First-principles data

Compound	Space group	Case	Theory	Remark	Result	measured
PrMnCo	Ima2	(001)-plane biaxial strain: -1.2%	GGA-PBE	-	largest spin moment on one atom 2.529 μB; energy relative to the unstrained cell 1.526 meV/atom; mean in-plane stress, positive in tension -1.298 GPa	-
SrCo4CrO7	Cmc21	-	PBE+U	-	largest spin moment on one atom 2.920 μB	-
Cs2SrV4O12	P4/mmm	-	r²SCAN	-	largest spin moment on one atom 0.000 μB	-
CdMnSeTe	Cm	uniaxial strain ∥ [100]: -0.75%	r²SCAN	-	largest spin moment on one atom 4.163 μB	-
ScBi2FeO6	R3	+2.4% uniaxial strain along [0001]	PBEsol+U	-	largest spin moment on one atom 4.184 μB	-
CdCl2-type NiCl2	R-3m	under biaxial strain of +2% in the (0001) plane, other dimensions fixed	rev-vdW-DF2	-	largest spin moment on one atom 1.430 μB; energy relative to the unstrained cell 4.925 meV/atom; mean in-plane stress, positive in tension 2.362 GPa	unstrained NiCl2 (R-3m): ordered moment = 2.11 μB (for Ni)
CuMn5O8	I-4m2	-	r²SCAN	-	largest spin moment on one atom 4.420 μB	-
schafarzikite-type CoSb2O4	-	-	r²SCAN	-	largest spin moment on one atom 2.660 μB	ordered moment = 3.73 μB (for Co, neutron powder diffraction)
rhombohedral BiFeO3	-	-	GGA-PBEsol	-	largest spin moment on one atom 3.699 μB	ordered moment = 4.11 μB (rhombohedrally distorted perovskite, single crystal, for Fe)
NaMnO2	P-1	+1% uniaxial deformation along [001], cell otherwise fixed	PBE+U	-	largest spin moment on one atom 3.857 μB	unstrained NaMnO2 (P-1): ordered moment = 2.92 μB (for Mn, neutron powder diffraction)
NaFeO2	C2/m	(001)-plane biaxial strain: -1%	GGA-PBEsol	-	largest spin moment on one atom 3.609 μB; energy relative to the unstrained cell 2.124 meV/atom	unstrained NaFeO2 (β, Pna21): ordered moment = 4.2 μB (for Fe, 290 K)
Al2RuFeO6	C2/m	-	HSE	-	largest spin moment on one atom 3.762 μB	-
Be8NiZn4	I4/mmm	-	GGA-PBE	-	largest spin moment on one atom 0.000 μB	-
CdCl2-type NiI2	-	-	GGA-PBE	not the ground state	largest spin moment on one atom 1.273 μB	ordered moment = 1.6 μB (for Ni, at 4.2 K)
Gd3Si2O8Cl	C2/c	-	PBE+U	-	largest spin moment on one atom 6.840 μB	-
SrBaRu2O6	Fm-3m	-	GGA-PBE	doubtful	largest spin moment on one atom 0.963 μB	-